DFT (r2SCAN) predicts that monoclinic MoPtS₄ (molybdenum platinum sulfide) [P2/m] (remark: doubtful: it includes the strain energy of another functional's geometry) has a formation energy of -0.4 eV per atom.

DFT (PBE) gives cubic NaSb (sodium antimonide) [F4̄3m] a formation energy of 0.6 eV per atom. Experiment gives NaSb (P21/c) a formation enthalpy of -66.2 kJ/mol (at 298 K).

r2SCAN+rVV10 gives hexagonal PtSTe [P6̄m2] (remark: doubtful: it includes the strain energy of another functional's geometry) a formation energy of 0.0 eV per atom.

DFT (PBE) predicts that tetragonal Mn₆Cu₂CO [P4/mmm] (remark: doubtful) has a formation energy of -0.1 eV per atom.

PW91 predicts that HfSiO4 [P2] (remark: doubtful: it includes the strain energy of another functional's geometry) has a formation energy of -3.1 eV per atom. Measurements on HfSiO4 (I41/amd) find a formation enthalpy of -2050 kJ/mol (powder, 298 K, drop solution calorimetry).

rVV10 predicts that ScGe2SbS5 [P3m1] has a formation energy of -0.8 eV per atom.

PET-OMAD-S (machine-learned potential) predicts that orthorhombic Pt₂InP (platinum indium phosphide) [Pmn2₁] has a formation energy of -0.5 eV per atom.

rev-vdW-DF2 predicts that rhombohedral MoSn₂Te₆ (molybdenum tin telluride) [R3̄] has a formation energy of -0.1 eV per atom.

PET-MAD-S 1.6 (machine-learned potential) gives TiRuC [P-62m] a formation energy of -0.4 eV per atom.

DFT (PBE) predicts that tetragonal ordered PbHf₀.₅Zr₀.₅O₃ [P4/mmm] (remark: doubtful: it includes the strain energy of another functional's geometry) has a formation energy of -2.4 eV per atom.

DFT (PBE) predicts that tetragonal SrHfCu₂Sb₄ (strontium hafnium copper antimonide) [P4mm] has a formation energy of -0.4 eV per atom.

revPBE gives tetragonal Co-Ag-Al compound CoAgAl [I4mm] a formation energy of -0.1 eV per atom.

LAK gives trigonal MgZn₂O₃ (magnesium zinc oxide) [P3m1] (P3m1 order with 17% unlike pairs) (remark: doubtful: it includes the strain energy of another functional's geometry) a formation energy of -2.2 eV per atom.

DFT (PBEsol) gives tetragonal Ba₂AsNbO₆ [P4/mmm] (remark: doubtful: it includes the strain energy of another functional's geometry) a formation energy of -2.5 eV per atom.

DFT (PBE) gives cubic Ga₄C (gallium carbide) [P4̄3m] (remark: doubtful: it includes the strain energy of another functional's geometry) a formation energy of 0.5 eV per atom.

rev-vdW-DF2 gives W2SeTe3 [C2/m] a formation energy of -0.2 eV per atom.

DFT (r2SCAN) gives Hf4AlN3 [P63/mmc] a formation energy of -1.5 eV per atom.

DFT (PBEsol) predicts that monoclinic Sc₅AlN₆ (scandium aluminum nitride) [C2/m] has a formation energy of -1.9 eV per atom.

DFT (PBEsol) gives rhombohedral Ga₇As₆Sb [R3m] a formation energy of -0.3 eV per atom.

DFT (PBEsol) predicts that monoclinic Hf₂WSiO₈ [Pm] has a formation energy of -2.8 eV per atom.

revPBE+D3(BJ) gives trigonal CaIn₂Si₂O₈ [P3̄c1] (remark: doubtful: it includes the strain energy of another functional's geometry) a formation energy of -2.3 eV per atom.

PET-OMat-S+D3(BJ) (machine-learned potential) predicts that an isolated sheet of GeSSe has a formation energy of -0.2 eV per atom.

PW91 gives monoclinic ordered Hf₀.₅Ti₀.₅SSe [C2] (remark: doubtful: it includes the strain energy of another functional's geometry) a formation energy of -1.1 eV per atom.

PBE+D3(BJ) predicts that monoclinic ordered W₀.₅Mo₀.₅Te₂ [P2₁/m] has a formation energy of -0.2 eV per atom.